Simulation summary

Formula; Space group; System; expt.; Theory; Remark; Result
tetragonal AgInSe2; -; (110) surface plane, 8.8 Å thick; -; DFT-LDA; -; surface energy 0.45 J/m²
LaTaN2F2; Cmc21, orthorhombic; (110) surface plane, 3.7 Å thick; -; DFT (PBE); -; "mean distance to the nearest neighbour 2.040 Å; distance between the film's outermost nuclei 5.276 Å; shortest distance between two atoms 1.874 Å"
β-tin-type InSb; -; (100) surface plane, 9.0 Å thick; -; r2SCAN meta-GGA; -; surface energy 0.39 J/m²
Fe3NiSb3As5; Pm, monoclinic; -; -; r2SCAN meta-GGA; -; net magnetic moment 0.18 μB per atom
ordered PtGe0.5Si0.5; Pm, monoclinic; Au dopant on a Pt site (Au_Pt) (site 2 of 8), sublattice concentration 1/16; -; vdW-DF-cx; doubtful: it includes the strain energy of another functional's geometry; substitution energy 1.50 eV
ordered Si0.5Ge0.5C; P-4m2, tetragonal; (100) surface plane, H-terminated 4.7 Å slab; -; r2SCAN meta-GGA; -; "distance between the film's outermost nuclei other than H 3.200 Å; shortest distance between two atoms other than H 1.872 Å"
ordered Zr0.5Ti0.5S2; P21/m, monoclinic; (010) surface plane, 5.6 Å thick; -; DFT (PBEsol); -; ionization potential 5.96 eV
D023 ZrAl3; -; Hg dopant on an Al site (Hg_Al) (site 3 of 3), 4.17% Hg-doped; -; LAK; -; density of states within about 0.4 eV of the Fermi level 0.243 states/eV per atom
ordered HfSe0.5Te1.5; P3m1, trigonal; As dopant on a Te site (As_Te) (site 3 of 3), sublattice concentration 1/12; -; r2SCAN+rVV10; -; "lattice constant a 3.856 Å; lattice constant c 13.89 Å; mean distance from the doped site to its 3 nearest neighbours 2.613 Å; change in volume per atom 0.716 %"
ZrO2; Pca21, orthorhombic; neutral interstitial H atom (H_i), 24-site supercell, μ_O at the O-rich limit; -; DFT (PBE); doubtful: it includes the strain energy of another functional's geometry; formation energy 2.45 eV
SnF2; P41212, tetragonal; -; SnF2 (C2/c): formation enthalpy = -672.1 kJ/mol (at 298 K, by solution calorimetry); r2SCAN+rVV10; -; formation energy -2.43 eV per atom
K2PdCl6; Fm-3m, cubic; -; -; HSEsol; -; "theoretical widest gap near the Fermi level 2.250 eV; theoretical gap between filled and empty levels 2.250 eV"